Simulation summary

SCAN run on LiF2H (R-3m), +2% biaxial strain parallel to (0001) finished: calculated Eg = 9.0 eV
BLYP run on Ti2HfCN2 (P-3m1) finished: calculated Eg = 0.0 eV
rev-vdW-DF2 run on Ni5Zn2Al3 (P4/mmm), -1% biaxial strain parallel to (100) finished: calculated Eg = 0.0 eV
HSE06 run on Pb2ZrTiO6 (P4/mmm) finished: calculated Eg = 3.3 eV
HSEsol run on Na2H2OSe (Pm), at 4 GPa finished: calculated Eg = 3.4 eV
PBEsol run on MgW (Cmmm), +1.5% biaxial strain parallel to (001) finished: calculated Eg = 0.0 eV
r²SCAN run on Y2O2Te (I4/mmm) finished: calculated Eg = 1.4 eV
GW (G₀W₀@PBE) run on cubic ScF3 finished: calculated Eg = 10.8 eV
r²SCAN run on 4H-SiC, -0.8% biaxial strain parallel to (0001) finished: calculated Eg = 2.6 eV; vs lab value: unstrained SiC (4H, P63mc): band gap = 3.26 eV (indirect)
PBE0@PBE run on HgZn3S4 (Pm) finished: calculated Eg = 3.0 eV
HSE06@PBE run on InGaSeTe (R3m), -2.4% biaxial strain parallel to (0001) finished: calculated Eg = 1.3 eV
PBE run on Li2TaNbO6 (R3) finished: calculated Eg = 3.4 eV
PBEsol+D3 run on MgCO3 (Pnma) finished: calculated Eg = 4.4 eV
PBEsol run on AlTaO4 (Cmc21), at 5 GPa finished: calculated Eg = 3.1 eV
optB88-vdW run on Zr3HfO8 (P-4m2), -1.5% biaxial strain parallel to (110) finished: calculated Eg = 4.0 eV
PBEsol run on ZrNbTa2Si4 (Pmmm) finished: calculated Eg = 0.0 eV
PW91 run on Na2AuInP2 (P-4m2), using the Na2AgInP2 cell parameters finished: calculated Eg = 0.0 eV
PBE run on IrPtSi2 (Pmn21), +0.5% [100] uniaxial strain finished: calculated Eg = 0.0 eV
PBE run on TaMoSe4, 2D sheet, εyy = +3%, other strain components zero, y in-plane and ⊥ shortest lattice vector finished: calculated Eg = 0.0 eV
r²SCAN run on α-AlH3, at 3 GPa finished: calculated Eg = 3.5 eV; vs lab value: AlH3 (R-3c) at ambient pressure: optical gap = 3.72 eV (powder, UV-vis diffuse reflectance absorption edge)
PBE run on Fe3PtPd4Ni4 (Pmm2), strained +0.75% in shear between [100] and [010] finished: calculated Eg = 0.0 eV
MS2 run on CuSnO2 (P4mm) finished: calculated Eg = 0.0 eV
PBEsol run on GaSbP6 (R3m), +2% biaxial strain parallel to (0001) finished: calculated Eg = 0.0 eV
GW (G₀W₀@PBEsol) run on GeSi5 (P3m1) finished: calculated Eg = 1.0 eV